Simulation summary

compound & symmetry & case & expt. & theory & remark & result \\
\hline
BaSrCu3O5 & Amm2 & -2% biaxial strain in the (001) plane & - & hybrid DFT (HSE06) & - & density of states within about 0.2 eV of the Fermi level 0.117 states/eV per atom; energy relative to the unstrained cell -12.20 meV/atom; mean in-plane stress, positive in tension 3.113 GPa \\
Ti3CoIr2Al6 & Cmmm & - & - & DFT (r2SCAN) & - & longest distance from Ir to its first shell of neighbours 2.907 Å \\
ZnV$_2$O$_6$ & #5 & +3.6% shear, axes [010] and [001] & unstrained ZnV2O6 (C2/m): highest zone-centre phonon 914 cm⁻¹ (powder, Raman) & DFT (PBEsol) & without LO-TO splitting & top optical phonon 985 cm⁻¹ \\
MgHfZnGa & #47 & +2.25% (010) biaxial strain, out-of-plane dimension fixed & - & AM05 & - & density of states within about 0.2 eV of the Fermi level 0.347 states/eV per atom; mean Fermi velocity 6.213 10⁵ m/s; energy relative to the unstrained cell 11.40 meV/atom; mean in-plane stress, positive in tension 4.525 GPa \\
LiFeI$_4$ & #82 & - & - & HISS & not the ground state & computed band gap 2.66 eV \\
FeIr$_2$Rh & #119 & at p = 4 GPa & - & hybrid DFT (HSE06) & - & density of states within about 0.2 eV of the Fermi level 0.446 states/eV per atom; spin polarisation near the Fermi level 5.18 %; largest spin moment on one atom 3.594 μB \\
KNa$_2$Sc$_3$Se$_6$ & #8 & - & - & DFT (r2SCAN) & doubtful & mean electron mass 0.86 electron masses \\
BiAlF$_6$ & #148 & - & - & hybrid DFT (HSE06) & - & volume 15.6 Å³ per atom \\
Ag$_2$MgSiS$_3$Se & #8 & - & - & DFT (PBEsol) & - & computed band gap 1.21 eV \\
InScY$_4$Sb$_6$ & #8 & - & - & r2SCAN+SOC & - & energy of formation -0.89 eV per atom \\
Al$_5$N$_2$As$_2$Sb & #160 & - & - & r2SCAN+SOC & doubtful: it includes the strain energy of another functional's geometry & energy of formation -0.41 eV per atom \\
Sr$_2$MgH$_6$ & #164 & - & - & DFT (PBEsol) & without LO-TO splitting & top optical phonon 1286 cm⁻¹ \\